DFT results

When SiNCl (Pca2_1) is calculated with DFT (PBE), the mean atomic volume is 20 Å³/atom.
When AgO (P21/c) is calculated with DFT (r2SCAN), the mean atomic volume is 14 Å³/atom. When AgO (P21/c) is measured, the volume is 13.33 Å³/atom (diffraction).
We ran DFT (r2SCAN) on LiTaN2 (I41/amd) and found that its mean atomic volume is 10 Å³/atom.
When GdScSi (I4/mmm) is calculated with DFT (PBE), the mean atomic volume is 23 Å³/atom.
When titanium arsenide (Fm-3m) is calculated with DFT (PBE), the mean atomic volume is 17 Å³/atom.
When CaPtPb (P-62m) is calculated with DFT (r2SCAN), the mean atomic volume is 23 Å³/atom.
We ran r2SCAN+rVV10 on K2NiCl6 (Fm-3m) and found that its mean atomic volume is 23 Å³/atom.
We ran DFT (r2SCAN) on KRa2IO6 (R-3) and found that its mean atomic volume is 17 Å³/atom.